cubic Lu3Zr in Pm-3m, with the lattice vectors of Sc3Zr by HSE06 hybrid DFT => theoretical band gap 0.00 eV
antifluorite dilithium oxide, under +4.5% shear between [001] and [110] by r2SCAN meta-GGA => theoretical band gap 5.70 eV [measured: unstrained Li2O (Fm-3m): band gap = 8.0 eV]
tetragonal V3W in P4/mmm by HSE06 hybrid DFT => theoretical band gap 0.00 eV
rhombohedral In3GaSe3S in R3m, under +3% shear between [1-100] and [0001] by PBE0 => theoretical band gap 1.87 eV
NaCaLaCl6 in P3 by HISS => theoretical band gap 6.78 eV
orthorhombic Rb2PdCl3Br in Amm2 by HSE06 hybrid DFT => theoretical band gap 3.06 eV
monoclinic HgTl2PbBr4 in C2/m, under biaxial strain of -1.5% in the (010) plane by SCAN0 => theoretical band gap 3.36 eV
monoclinic Hf2S3Se in Pm, under biaxial strain of -2.25% in the (100) plane by HLE17 => theoretical band gap 0.88 eV
trigonal CsAgPbF6 in P312 by DD-r²SCANH+SOC => theoretical band gap 6.27 eV
monoclinic IrRhPt4Al4 in C2/m by AM05 => theoretical band gap 0.00 eV
tetragonal CdSnSb2 in I-42d by HSE06 hybrid DFT => theoretical band gap 0.19 eV
cubic Nb3AlC in Pm-3m by DFT-LDA => theoretical band gap 0.00 eV